Calculated properties

Crystal	Symmetry	System	Theory	Remark	Result	experimental value
GaBNP	P-6m2	-1% biaxial strain in the (0001) plane	HSE06@PBE	-	calculated smallest direct gap 1.289 eV	-
trigonal WTiN2 (tungsten titanium nitride)	P3m1, trigonal	on the lattice of WMoN2	PBEsol	-	calculated band gap 0.00 eV	-
Ni4In3Al3	P2/m	+1.2% uniaxial strain along [100]	PW91	-	density of states within about 0.2 eV of the Fermi level 0.310 states/eV per atom	-
rhombohedral BiSb3Se3Te3	R3m, rhombohedral	-	rev-vdW-DF2	doubtful: the gap is so narrow that the bands may be inverted	hole mass (harmonic mean over directions) 0.278 m_e	-
argutite (GeO2)	-	at 5 GPa	PBEsol	without LO-TO splitting	highest zone-center phonon frequency 844 cm⁻¹	GeO2 (rutile-type, P42/mnm) at ambient pressure: highest zone-centre phonon = 873 cm⁻¹ (300 K, micro-Raman spectroscopy)
tetragonal CdZnS2 (cadmium zinc sulfide)	P-4m2, tetragonal	+0.5% biaxial strain in the (110) plane	RPBE	-	volume 24.3 Å³ per atom	-
rhombohedral Cs6OI4	R-3c, rhombohedral	-	MACE-MPA-0 (machine-learned potential)	-	volume 51.5 Å³ per atom	-
trigonal Fe-Pd compound Fe2Pd	P-3m1, trigonal	-	PBEsol	-	density 9.484 g/cm³; mean distance to the nearest neighbour 2.583 Å; lattice constant a 2.629 Å; lattice constant c 6.379 Å; mean distance from the Pd site to its 12 nearest neighbours 2.634 Å	-
cubic EuTiO3 (europium titanium oxide)	Pm-3m, cubic	+2% uniaxial strain along [110], other dimensions held	PBE	-	mean distance to the nearest neighbour 2.134 Å; shortest distance from O to its first shell of neighbours 1.964 Å; longest distance from O to its first shell of neighbours 1.984 Å	-
orthorhombic ScTaO4 (scandium tantalum oxide)	Cmmm, orthorhombic	-	PBE	-	density 6.580 g/cm³; mean distance to the nearest neighbour 2.013 Å; lattice constant a 6.720 Å; lattice constant b 6.940 Å; lattice constant c 3.137 Å; mean distance from the Sc site to its 6 nearest neighbours 2.122 Å	-
CsMnAs2Te7	C2	-	PBE	-	density of states within about 0.4 eV of the Fermi level 0.427 states/eV per atom; spin polarisation near the Fermi level -5.19 %; largest spin moment on one atom 2.872 μB	-
monoclinic MnBr2 (manganese bromide)	C2/m, monoclinic	at 1 GPa	PBE	-	net magnetic moment 0.00 μB per atom	-
cubic TaH2 (tantalum hydride)	Fm-3m, cubic	-	CHGNet 0.3.0 (machine-learned potential)	-	volume 7.8 Å³ per atom	-
trigonal Cd2SSe	P3m1, trigonal	-3.6% biaxial strain in the (0001) plane	PBE	-	energy relative to the unstrained cell 20.50 meV/atom; mean in-plane stress, positive in tension -3.173 GPa	-
B20 CoSi	-	+1% biaxial strain in the (001) plane	GFN1-xTB (tight binding)	-	energy relative to the unstrained cell 2.381 meV/atom; mean in-plane stress, positive in tension 3.253 GPa	-
tetragonal Ga2NAs	P-4m2, tetragonal	-	LDA	-	volume 15.9 Å³ per atom	-
trigonal In3AlP3As	P3m1, trigonal	+1.5% uniaxial strain along [0001], other dimensions held	GLLB-SC	-	mean electron effective mass 0.09 electron masses	-
Mg5ZnO6	Cmmm	-	PBE	-	formation energy -2.49 eV per atom	-
trigonal W5Te8 (tungsten telluride)	P-3m1, trigonal	-	PET-OMat-S (machine-learned potential)	-	elastic constant C44 54.04 GPa	-
tetragonal NbWO5 (niobium tungsten oxide)	I4mm, tetragonal	at 20 GPa	SevenNet-0 (machine-learned potential)	-	volume 14.3 Å³ per atom	-
orthorhombic TiV2NbO8 (titanium vanadium niobium oxide)	Cmmm, orthorhombic	-	r2SCAN	-	lattice constant a 6.522 Å; lattice constant b 6.548 Å; lattice constant c 5.919 Å; density 4.870 g/cm³; mean distance to the nearest neighbour 1.953 Å; shortest distance from Ti to its first shell of neighbours 1.953 Å	-
fluorite-type CoSi2	Fm-3m	at 6 GPa	r2SCAN	-	volume 12.2 Å³ per atom	CoSi2 (Fm-3m) at ambient pressure: volume = 12.87 Å³/atom (diffraction)
MgNiZn	Imma	at 9 GPa	r2SCAN	-	calculated band gap 0.00 eV	-
monoclinic SiGe	Cm, monoclinic	-	GFN1-xTB (tight binding)	-	volume 23.1 Å³ per atom	-